Calculated properties

Compound, Space group, Case, experimental value, Method, Remark, Result
ordered In0.5Ga0.5P0.5As0.5, "P3m1, #156", -, -, PBE+D3(BJ), -, mean atomic volume 24.3 Å3/atom
Sc5In2N7, "Immm, #71", uniaxially strained by -1.6% along [100], -, PBEsol, -, calculated smallest valence-to-conduction band gap at the same k-point 0.739 eV
Ga2AlPAs2, "Imm2, #44", biaxially strained by +0.5% in the (001) plane, -, PBE, -, hole eff. mass (directional harmonic avg.) 0.175 m0; strain-induced change in total energy 0.355 meV per atom; average in-plane stress (σxx + σyy)/2 (tensile > 0) 0.567 GPa
In4AlNP4, "R3m, #160", -, -, PET-OMat-S (machine-learned potential), without LO-TO splitting, highest phonon wavenumber at q = 0 (without LO–TO splitting) 504 cm-1
bismuth telluride, "R-3m, #166", -, volume = 33.87 Å³/atom (diffraction), MACE-MPA-0+D3(BJ) (machine-learned potential), -, mean atomic volume 33.9 Å3/atom
TaHfC2, "P-3m1, #164", -, -, PBEsol, -, ΔHf -0.45 eV per atom
InGaAlSb3, P3m1, -, -, PET-MAD-S 1.6 (machine-learned potential), without LO-TO splitting, highest phonon wavenumber at q = 0 (without LO–TO splitting) 313 cm-1
MgZn3SeTe3, P3m1, at 3 GPa, -, PBEsol, -, mean atomic volume 26.1 Å3/atom
ZrGeSi2N4O2, "P1, #1", -, -, HSE06, -, calculated band gap 4.66 eV
wurtzite indium antimonide, "P63mc, #186", -, InSb (F-43m): volume = 33.85 Å³/atom (diffraction), r2SCAN+D3(BJ), -, mean atomic volume 34.7 Å3/atom
ordered Ge0.5Si2Sn0.5C2, "P3m1, #156", "+1.5% biaxial strain in (0001), no Poisson relaxation", -, GFN1-xTB (tight binding), -, calculated band gap 0.00 eV
HfZrTi2O8, Pm, "+2% uniaxial strain along [001], other dimensions held", -, PBEsol, -, calculated smallest valence-to-conduction band gap at the same k-point 3.372 eV